Computed values

| compound | space group | case | observed | method | result |
|---|---|---|---|---|---|
| Al$_4$NiPtRu$_2$ | P4mm | (1 1 0) surface, slab thickness = 10.6 Å | - | PBEsol | work function Φ 4.88 eV |
| I$_2$O$_4$Pb$_3$Te | Amm2 | (0 1 0) surface, slab thickness = 11.4 Å | - | HSE06 | avg. NN distance r$_{NN}$ 2.333 angstrom; film thickness t from the outermost nuclear positions 11.72 angstrom; closest atom–atom distance 1.869 angstrom |
| Li2YLuS4 | I-4m2 | - | - | optB88-vdW | elastic-constant Debye temperature T$_D$ 381.4 K |
| CrMnNb$_2$ | Fm$\bar{3}$m | (1 1 0) surface, slab thickness = 6.5 Å | - | LDA | work function Φ 4.79 eV |
| C$_5$Mo$_4$SiW$_2$ | P3m1 | Ga-for-Si substitution (Ga$_{\mathrm{Si}}$), sublattice concentration 1/4 | - | r2SCAN+SOC | DOS near E$_F$ (about ±0.4 eV) 0.342 states/eV per atom |
| Zn3V2O8 | Cmce | Cu substituting for Zn (site 1 of 2), 1 in 6 | undoped Zn3V2O8 (Cmce): band gap = 2.96 eV (powder, UV-vis absorption edge with integrating sphere) | r²SCAN | calculated largest spacing between adjacent energy levels near the Fermi level 1.347 eV; calculated HOMO-LUMO energy gap ΔE$_{HL}$ 1.347 eV |
| Hf7NbIn4 | Cm | - | - | HSEsol | DOS near E$_F$ (about ±0.4 eV) 0.543 states/eV per atom |
| Co4FePtNi12 | P-1 | - | - | SOGGA11 | DOS near E$_F$ (about ±0.4 eV) 1.339 states/eV per atom; spin polarisation near the Fermi level -55.89 %; maximum site-projected spin moment 2.596 μ_B |
| WRh2Cu | I4/mmm | (100) surface, 3.9 Å film | - | r²SCAN | specific surface energy 2.61 J/m2 |
| ordered Hg$_{0.6}$Zn$_{0.4}$Te | Imm2 | (1 0 0) surface, slab thickness = 8.9 Å | - | HSE06 | avg. NN distance r$_{NN}$ 2.675 angstrom; film thickness t from the outermost nuclear positions 7.293 angstrom; closest atom–atom distance 2.600 angstrom |
| Cl$_6$FeFr$_2$Na | Fm$\bar{3}$m | Mg-for-Fe substitution (Mg$_{\mathrm{Fe}}$), sublattice concentration 1/4 | - | r²SCAN | calculated largest spacing between adjacent energy levels near the Fermi level 1.507 eV; calculated HOMO-LUMO energy gap ΔE$_{HL}$ 0.000 eV |
| HfLaRh$_2$ | P4/mmm | neutral Rh vacancy (V$_{\mathrm{Rh}}$), vs. pure elements, 32 atoms/cell | - | r²SCAN | formation energy 1.95 eV |